When fcc Au is calculated with vdW-DF-cx, the C44 is 63.76 GPa, the Hill-averaged Poisson ratio is 0.404, the longitudinal wave speed cL in a polycrystal is 3.561 km s⁻¹, the transverse wave speed cT in a polycrystalline solid is 1.429 km s⁻¹ and the ΘD (elastic) is 186.7 K. As measured, it has a C44 of 42 GPa (fcc), a Poisson's ratio of 0.42, a longitudinal speed of sound of 3.24 km/s (approximate), a transverse speed of sound of 1.19 km/s (polycrystal) and a Debye temperature of 164 K (calorimetric, from T-cubed law below 20 K).
When Sc₃Y₂N₅ (space group #139) is calculated with PBEsol, the C44 is 141.8 GPa, the Hill-averaged Poisson ratio is 0.199, the longitudinal wave speed cL in a polycrystal is 8.628 km s⁻¹, the transverse wave speed cT in a polycrystalline solid is 5.290 km s⁻¹ and the ΘD (elastic) is 748.5 K.
When LaAl₂N₃ (space group #164) is calculated with PET-OMat-S (machine-learned potential), the C44 is 72.46 GPa.
When PdZn3 (space group P-6m2) (on the lattice of PdAg3) is calculated with LDA, the C44 is 24.75 GPa, the Hill-averaged Poisson ratio is 0.252, the longitudinal wave speed cL in a polycrystal is 3.237 km s⁻¹, the transverse wave speed cT in a polycrystalline solid is 1.864 km s⁻¹ and the ΘD (elastic) is 246.8 K.